CoPt2Si6 in Immm, #71 | DFT (PBE) (remark: doubtful: it includes the strain energy of another functional's geometry) | formation energy -0.47 eV/atom
ordered Hf0.5Zr0.5C in P4/mmm, #123, lattice fixed to that of HfTiC2 | r2SCAN meta-GGA | elastic constant C33 790.0 GPa | elastic constant C44 192.8 GPa | Poisson's ratio (Hill average) 0.239 | longitudinal speed of sound in a polycrystal 7.955 km/s | transverse speed of sound in a polycrystal 4.657 km/s | elastic Debye temperature 682.9 K
diamond-cubic Ge in Fd-3m, at 2.5 GPa | DFT (PBE) | enthalpy relative to the R-3 structure -104.2 meV/atom
ZrSnS4, isolated sheet | HSEsol | calculated band gap 1.03 eV
AgMo3 in Pm-3m, #221 | DFT-LDA | formation energy 0.35 eV/atom
Nb2W3C2N3 in P-6m2, #187, (0001) plane strained biaxially by +2% | DFT (PBEsol) | calculated band gap 0.00 eV
ordered AgCl0.5Br0.5 in Imma, #74, (001) plane strained biaxially by +3.6% | DFT (PBE) | volume 24.1 Å³/atom
h-BN in P63/mmc, started as P63/mmc | PBE0@PBE | calculated band gap 5.53 eV [experiment: band gap 6.4 eV (hexagonal, approximate)]
Cu2InGaO4 in P-3m1, #164 | DFT (PBEsol) | shear modulus (Hill average) 44.08 GPa | Young's modulus (Hill average) 120.2 GPa | elastic constant C11 188.7 GPa | elastic constant C12 86.30 GPa | elastic constant C13 112.0 GPa
γ-Si3N4 in Fd-3m, +0.8% biaxial strain in the (001) plane | PET-OMat-S (machine-learned potential) | volume 8.5 Å³/atom [experiment: unstrained Si3N4 (P63/m): volume 10.39 Å³/atom (150 K, diffraction)]
LaIn3 in Pm-3m, #221 | DFT (PBE) | Poisson's ratio (Hill average) 0.268 | longitudinal speed of sound in a polycrystal 3.443 km/s | transverse speed of sound in a polycrystal 1.937 km/s | elastic Debye temperature 211.9 K [experiment: Debye temperature 168.5 K (calorimetric, from lattice specific heat above 20 K)]
molybdenum ditelluride, isolated sheet, uniaxial strain of +1.2% parallel to the shortest primitive vector | PBE0@PBE | calculated smallest direct gap 2.386 eV
Li3Ag3Sn2 in Pmm2, -2% biaxial strain in the (001) plane | DFT (PBE) | density of states within about 0.2 eV of the Fermi level 0.275 states/eV per atom | energy relative to the unstrained cell 3.947 meV/atom | mean in-plane stress, positive in tension -1.766 GPa
NiPtCuAl in F-43m, #216 | PW91 | calculated band gap 0.00 eV
TiMoSi2 in P21/m, #11, -2.4% strain applied along the [001] axis | DFT (PBE) | density of states within about 0.2 eV of the Fermi level 0.448 states/eV per atom
aluminum nitride in P63/mmc, #194 | HSE06 hybrid DFT | calculated band gap 2.88 eV [experiment: AlN (hexagonal, P63mc): band gap 6.0 eV]
GeZrO3 in Amm2, #38 | DFT-LDA | calculated band gap 2.44 eV
ordered PbS0.5Se0.5, isolated sheet, +1.5% in-plane biaxial strain | DFT (PBEsol) | mean distance to the nearest neighbour 2.717 Å | height between the outermost atoms 2.768 Å | shortest distance from Pb to its first shell of neighbours 2.661 Å | longest distance from Pb to its first shell of neighbours 3.199 Å
SnSi2Ge3 in Cc, #9, (001) plane strained biaxially by -1.5% | HSE06@PBE | calculated smallest direct gap 1.375 eV
Sn2STe in R-3m, on the lattice of Pb2STe | DFT-LDA | calculated band gap 0.00 eV
orthorhombic silicon diselenide, (001) plane strained biaxially by -0.75% | PBEsol+D3 (remark: doubtful: it relaxed to a cell whose proportions differ from the given one's by over 8%) | lowest optical phonon at the zone centre (negative if imaginary) 69.35 cm⁻¹
dicobalt silicide in P63/mmc, #194, pressurized to 8 GPa | DFT (PBEsol) | change in volume -2.880 %
GdZnTl in P63/mmc, #194 | MACE-MPA-0 (machine-learned potential) | formation energy -0.34 eV/atom
BaCd3Se4 in Pm-3m, #221 | DFT (PBE) | formation energy -0.69 eV/atom